Simulation summary

Formula, Symmetry, System, Functional, Remark, Result, experiment
BrCl4IK2S, "I4, no. 79", -, PET-MAD-S 1.6 (machine-learned potential), -, formation energy from the elements -1.1 eV atom⁻¹, -
bismuth niobate, "Cmc21, no. 36", "ε_[010] = +0.75%, uniaxial", SevenNet-0 (machine-learned potential), -, mean atomic volume 15 Å³/atom, unstrained BiNbO4 (P-1): volume = 13.55 Å³/atom (diffraction)
Sn4PN7, R3, -, DFT-PBEsol, -, me* 0.39 m_0, -
Ta5V, P4/mmm, "+3% uniaxial strain along [110], other dimensions held", DFT-PBEsol, -, calculated bandgap energy 0.0 eV, -
Cl4KRb2Tl, "P2/m, no. 10", -, DFT (LDA), -, lowest zone-centre optic mode frequency (negative when imaginary) 35.19 cm⁻¹; average ε∞ 2.979; directionally averaged long-wavelength refractive index 1.726, -
AlIn5N6, R3, -, DFT-r2SCAN, -, elastic constant C33 251.2 GPa; elastic constant C44 58.71 GPa; Poisson's ratio (Hill) 0.308; HV (empirical estimate) 9.894 GPa; longitudinal wave speed cL in a polycrystal 6.037 km/s; isotropic aggregate VS 3.178 km/s, -
beta-MnNi, -, -, LAK, -, mean atomic volume 13 Å³/atom, volume = 13.23 Å³/atom (diffraction)
CoGeMnTi, "F-43m, no. 216", -, B3PW91, -, calculated smallest direct gap 1.709 eV, -
CdSSe2TeZn3, "Cm, no. 8", -, optB88-vdW, -, direction-averaged hole mass mh (harmonic mean) 0.227 m_0, -
NbMo6, R-3m, -, PET-OMat-S (machine-learned potential), -, K0 238 GPa, -
CoSi2Y, "Cmcm, no. 63", lattice parameters set to LaCoSi2 values, DFT-r2SCAN, -, calculated bandgap energy 0.0 eV, -
SiSSe, Ima2, -, HSE06+D3(BJ), -, calculated bandgap energy 3.2 eV, -
Cs3KLi2P2, "Pm, no. 6", [001]–[010] shear strain: +1.12%, DFT-r2SCAN, without LO-TO splitting, highest optical phonon frequency at Γ 513 cm⁻¹, -
HfSiTi, "Fmmm, no. 69", -, DFT-PBEsol, -, longitudinal wave speed cL in a polycrystal 5.760 km/s; isotropic aggregate VS 3.454 km/s; Debye characteristic temperature from elastic data 445.1 K, -
Ag5In, "R32, no. 155", -, PET-MAD-S 1.6 (machine-learned potential), -, elastic constant C44 23.96 GPa; Poisson's ratio (Hill) 0.344; longitudinal wave speed cL in a polycrystal 3.375 km/s; isotropic aggregate VS 1.644 km/s; Debye characteristic temperature from elastic data 209.5 K, -
GeTaTi, "I4/mmm, no. 139", -, DFT-PBEsol, -, "near-Fermi-level density of states (DOS, window half-width ≈ 0.2 eV) 0.555 states/eV per atom; VRH shear modulus G 39.54 GPa; VRH-averaged elastic modulus E 109.5 GPa; elastic constant C11 189.9 GPa; elastic constant C12 187.8 GPa; elastic constant C13 86.35 GPa", -
PbSi5Sn2, "P-42m, no. 111", "ε_[001] = -1.5%, uniaxial", vdW-DF3-opt1, -, mean atomic volume 26 Å³/atom, -
AlAsInP, "P3m1, no. 156", "ε_[1-100] = -1.5%, uniaxial", DFT-r2SCAN, -, lattice parameter a 4.045 angstrom; c-axis length 6.727 angstrom; mass density 4.272 g/cm3; average nearest-neighbor distance 2.430 angstrom; min. Al–1NN distance 2.366 angstrom; longest Al–neighbour distance in the first coordination sphere 2.482 angstrom, -
LiIn3, I4/mmm, -, PET-OMAD-S (machine-learned potential), -, lowest zone-centre optic mode frequency (negative when imaginary) 72.98 cm⁻¹, -
Zn2SiGeSb4, I-4, -, DFT-PBEsol, -, formation energy from the elements 0.0 eV atom⁻¹, -
Sc2Si, "P-3m1, no. 164", -, rVV10, -, mean atomic volume 24 Å³/atom, -
dimolybdenum carbide, "P-31m, no. 162", -, PET-OMAD-S (machine-learned potential), -, lowest zone-centre optic mode frequency (negative when imaginary) 144.3 cm⁻¹, -
cesium hexafluoroaurate, "R-3m, no. 166", -, DFT-r2SCAN, -, ε(0) 4, -
Ni8Sn, "I4/mmm, no. 139", "under biaxial strain of +3% in the (001) plane, other dimensions fixed", DFT-HSE06, doubtful: it relaxed to a cell whose proportions differ from the given one's by over 8%, total magnetic moment per atom 0.6 Bohr magnetons per atom, -
LaZnPO, R-3m, -, r2SCAN+D3(BJ), -, lowest zone-centre optic mode frequency (negative when imaginary) 73.38 cm⁻¹; average ε∞ 7.860; directionally averaged long-wavelength refractive index 2.804, -
L12 NiPt3, -, -, DFT (LDA), -, "near-Fermi-level density of states (DOS, window half-width ≈ 0.4 eV) 1.579 states/eV per atom; electron spin polarization in an energy window around EF -20.39 %; maximum site-projected spin moment 0.538 μB", -
Si2Ta2Zr, "P4/mbm, no. 127", -, DFT-HSE06, -, "near-Fermi-level density of states (DOS, window half-width ≈ 0.2 eV) 0.170 states/eV per atom; VRH shear modulus G 132.1 GPa; VRH-averaged elastic modulus E 324.3 GPa; elastic constant C11 395.8 GPa; elastic constant C12 89.91 GPa; elastic constant C13 120.7 GPa", -
Ca3Cd2, "Immm, no. 71", -, DFT-r2SCAN, -, "near-Fermi-level density of states (DOS, window half-width ≈ 0.2 eV) 0.770 states/eV per atom; isotropically averaged Drude plasma energy 4.680 eV; orientationally averaged ρλ figure of merit 14.40 10⁻¹⁶ Ω m²", -
MgSSe4Zn4, "I-4m2, no. 119", lattice parameters set to CdZn4SSe4 values, DFT-HSE06, -, calculated bandgap energy 2.6 eV, -
CNTi2V2, "Pm, no. 6", -, WC, -, "near-Fermi-level density of states (DOS, window half-width ≈ 0.2 eV) 0.600 states/eV per atom", -
AgNi4Sc, "F-43m, no. 216", lattice parameters set to NdNi4Ag values, OFR2, -, "near-Fermi-level density of states (DOS, window half-width ≈ 0.2 eV) 1.175 states/eV per atom", -
Ca2ZnSSe2, Cmc21, -, DFT-PBEsol, -, lowest zone-centre optic mode frequency (negative when imaginary) 65.32 cm⁻¹; average ε∞ 5.025; directionally averaged long-wavelength refractive index 2.242, -